{"formula": "Pb2ZrTiO6", "sg": "Amm2", "case": "-2.25% biaxial strain in the (001) plane", "xc": "DFT (PBE)", "remark": "doubtful", "unit-cell parameter c [Å]": 9.707}
{"formula": "tetragonal RuNiAgAl2", "sg": "#107", "xc": "DFT (PBEsol)", "density of states within about 0.2 eV of the Fermi energy [states/eV per atom]": 0.509}
{"formula": "MgMnSe2", "sg": "Cm", "xc": "DFT (PBE)", "cell volume per atom [A^3/atom]": 26.4}
{"formula": "Hg4S3Se", "sg": "P3m1", "case": "on the lattice of Cd4S3Se", "xc": "DFT (PBEsol)", "K0 [GPa]": 65}
{"formula": "orthorhombic MgSiSb2", "sg": "#33", "xc": "DFT (PBE)", "remark": "doubtful: it includes the strain energy of another functional's geometry", "formation energy from the elements [eV/atom]": -0.05}
{"formula": "orthorhombic HgSb", "sg": "#61", "xc": "DFT (PBE)", "cell volume per atom [A^3/atom]": 30.5}
{"formula": "In2Ga2Se3Te", "sg": "P3m1", "case": "-1.6% biaxial strain in the (0001) plane", "xc": "r2SCAN+D3(BJ)", "a-axis length [Å]": 3.904, "unit-cell parameter c [Å]": 16.91, "D_calc [g/cm^3]": 5.460, "⟨dNN⟩ [Å]": 2.586, "minimum distance from Se to its nearest neighbors [Å]": 2.509, "maximum distance from Se to its first-shell neighbors [Å]": 2.617}
{"formula": "2H β-GaSe", "case": "at 1 GPa", "xc": "DFT-LDA", "softest optical mode frequency at q = 0 (negative if unstable) [1/cm]": 23.51}
{"formula": "tetragonal HfZr3O8", "sg": "#115", "case": "(001) plane strained biaxially by +1.6%, remaining dimensions unchanged", "xc": "PET-OMAD-S (machine-learned potential)", "strain-induced change in total energy [meV per atom]": 9.874, "direction-averaged in-plane stress σip (positive for tension) [GPa]": 8.707}
{"formula": "orthorhombic Se", "sg": "#55", "xc": "PBE+D3(BJ)", "cell volume per atom [A^3/atom]": 22.0, "lab value": "Se (P21/c): volume = 30.13 Å³/atom (diffraction)"}
{"formula": "Fe3NiO4", "sg": "Pmmm", "case": "+1% biaxial strain in the (001) plane", "xc": "DFT (PBEsol)", "largest local spin magnetic moment μ_spin [μB]": 3.662, "direction-averaged in-plane stress σip (positive for tension) [GPa]": 1.780}
{"formula": "cubic TaNbCr4", "sg": "#216", "case": "(001) plane strained biaxially by +1%", "xc": "DFT (PBEsol)", "D_calc [g/cm^3]": 9.846, "⟨dNN⟩ [Å]": 2.555, "minimum distance from Nb to its nearest neighbors [Å]": 2.820, "maximum distance from Nb to its first-shell neighbors [Å]": 2.978, "lattice strain Δd/d0 of the (001) planes [%]": -1.258}
{"formula": "Li2MnFeO4", "sg": "P2", "case": "-0.75% uniaxial strain along [010]", "xc": "DFT (PBEsol)", "a-axis length [Å]": 2.863, "b lattice parameter [Å]": 5.858, "D_calc [g/cm^3]": 4.536, "⟨dNN⟩ [Å]": 1.971, "minimum distance from Fe to its nearest neighbors [Å]": 1.903, "mean transverse strain ε_trans [%]": 0.222}
{"formula": "trigonal ScInGaN3", "sg": "#156", "xc": "HSE06 hybrid DFT", "theoretical direct band gap [eV]": 2.979}
{"formula": "MnFeBr4", "case": "sheet, uniaxial ΔL/L0 = +4% along the in-plane direction orthogonal to a shortest lattice vector", "xc": "r2SCAN meta-GGA", "largest local spin magnetic moment μ_spin [μB]": 4.475}
{"formula": "trigonal SnSi3Ge4", "sg": "#156", "xc": "GFN1-xTB (tight binding)", "density of states within about 0.2 eV of the Fermi energy [states/eV per atom]": 0.085}